DFT-PBEsol run on rhombohedral Ba₂SrSc₄O₉ (R-3m) finished: mean atomic volume = 13.9 Å3/atom
DFT (r2SCAN) run on AlB2-type scandium diboride (P6/mmm), +3% uniaxial strain along [0001] finished: mean atomic volume = 10.3 Å3/atom [experimental value: unstrained ScB2 (P6/mmm): volume 10.08 Å³/atom (diffraction)]
BEEF-vdW run on tetragonal Zr₂ZnIn (I4/mmm) finished: mean atomic volume = 20.7 Å3/atom
DFT (r2SCAN) run on BaPtTe (I41md) finished: mean atomic volume = 29.2 Å3/atom
HISS+SOC run on monoclinic Zn₂SnTeSe₃ (Cm) finished: mean atomic volume = 27.1 Å3/atom
BEEF-vdW run on NaBrF2 (P63/mmc), -1% uniaxial strain along [0001] finished: mean atomic volume = 19.4 Å3/atom
PET-OMat-S+D3(BJ) (machine-learned potential) run on stannite-type Cu₂CdGeTe₄, +0.8% uniaxial strain along [001] finished: mean atomic volume = 28.2 Å3/atom
r2SCAN+D3(BJ) run on hcp Au (P63/mmc), -1% uniaxial strain along [11-20] finished: mean atomic volume = 17.2 Å3/atom [experimental value: unstrained Au (P63/mmc): volume 17.77 Å³/atom (diffraction)]
SCAN run on cubic Zr₃GeO₈ (P-43m) finished: mean atomic volume = 10.8 Å3/atom [experimental value: Zr3GeO8 (I-42m): volume 10.91 Å³/atom (diffraction)]
DFT-PBEsol run on tetragonal Li₂ZnGeS₄ (I-42m) finished: mean atomic volume = 19.4 Å3/atom [experimental value: Li2ZnGeS4 (Pc): volume 19.84 Å³/atom (296 K, diffraction)]
MS0 run on cubic Cd₆TiO₈ (Fm-3m) finished: mean atomic volume = 13.7 Å3/atom
DFT-PBEsol run on VRh3 (Pm-3m) finished: mean atomic volume = 13.2 Å3/atom [experimental value: volume 13.66 Å³/atom (diffraction)]
EAM (force field) run on Pt3Al (I4/mcm) (remark: doubtful) finished: mean atomic volume = 15.0 Å3/atom
DFT-PBEsol run on MgCdGe2P3As (P1) finished: mean atomic volume = 22.7 Å3/atom
LAK run on monoclinic Ba₂CN₂BrI (Cm) finished: mean atomic volume = 29.8 Å3/atom
DFT (r2SCAN) run on monoclinic BaCO3 (P21/m) finished: mean atomic volume = 15.6 Å3/atom [experimental value: BaCO3 (Pnma): volume 15.23 Å³/atom (298 K, diffraction)]
DFT (r2SCAN) run on Ti2MoAlN2 (Imm2), at 4 GPa finished: mean atomic volume = 11.8 Å3/atom
r2SCAN-L run on orthorhombic Ni₂CuAl (Fmmm) finished: mean atomic volume = 11.4 Å3/atom
DFT (r2SCAN) run on BaSbSi (P-6m2) finished: mean atomic volume = 32.1 Å3/atom
DFT-PBEsol run on MoSi2-type Au₂Al, +0.8% uniaxial strain along [110] finished: mean atomic volume = 16.2 Å3/atom
DFT (LDA) run on orthorhombic copper(I) dicyanamide (Cmcm), +1% biaxial strain in the (010) plane (remark: doubtful: it relaxed to a cell whose proportions differ from the given one's by over 8%) finished: mean atomic volume = 12.2 Å3/atom
DFT (r2SCAN) run on trigonal Sc₆Sn₂N (P-3m1) finished: mean atomic volume = 20.1 Å3/atom
MS-B86bl run on tetragonal K₂MgGeS₄ (I-42m) finished: mean atomic volume = 25.9 Å3/atom
r2SCAN+rVV10 run on monoclinic silicon monophosphide (Cm) finished: mean atomic volume = 20.6 Å3/atom [experimental value: SiP (Cmc21): volume 20.64 Å³/atom (293 K, diffraction)]
hybrid DFT (HSE06) run on rhombohedral Ge₇Sb (R3m) finished: mean atomic volume = 20.4 Å3/atom
vdW-DF2 run on trigonal Ti₂N₂Se (P-3m1) finished: mean atomic volume = 14.0 Å3/atom
mBEEF run on monoclinic Pb₂Sb₂O₄IBr (Pm) finished: mean atomic volume = 25.3 Å3/atom
DFT (r2SCAN) run on tetragonal Ti₂LiSb₃ (P-4m2) finished: mean atomic volume = 20.4 Å3/atom
DFT-PBEsol run on trigonal Mg₃Hg₅S₆Se₂ (P3m1) finished: mean atomic volume = 25.2 Å3/atom
DFT-PBEsol run on rhombohedral In₂Ga₃Al₂P₇ (R3m) finished: mean atomic volume = 21.7 Å3/atom
hybrid DFT (HSE06) run on orthorhombic KH₂SI (Pmma) finished: mean atomic volume = 31.3 Å3/atom
DFT-PBEsol run on orthorhombic Ti₂WAl₅ (Pmmm) finished: mean atomic volume = 15.4 Å3/atom